formula, space group, system, functional, volume [Å³ per atom], expt.
1T-PtS2, P-3m1, -, r2SCAN+D3(BJ), 19, volume 18.26 Å³/atom (diffraction)
TiTaAuC, "R3m, rhombohedral", -, PET-MAD-S 1.6 (machine-learned potential), 14, -
ordered Mg₀.₅Zn₀.₅O, "R-3m, rhombohedral", -, DFT (PBEsol), 10, -
SnSiGe2, Pmc21, -, hybrid DFT (HSE06), 25, -
MoS₂, "P-6m2, hexagonal", -, DFT (LDA), 19, MoS2 (R3m): volume 17.61 Å³/atom (diffraction)
CaMgPd2Si2, P-3m1, -, MS2, 18, -
ordered AlP₀.₆₂₅Sb₀.₃₇₅, "Pm, monoclinic", +1.5% biaxial strain in the (010) plane, hybrid DFT (HSE06), 24, -
CoB₂, "P6₃/mmc, hexagonal", -, OFR2, 8, -
AgAl₄, "I4/mmm, tetragonal", -, EAM (force field), 17, -
Hf4CoMg, P4/mmm, -, PET-OMat-S (machine-learned potential), 20, -
Ca₃SnSe₄, "P4/mmm, tetragonal", -2.4% biaxial strain in the (001) plane, hybrid DFT (HSE06), 26, -
Mg3Pt2AuGa3, P-62m, -, AM05, 17, -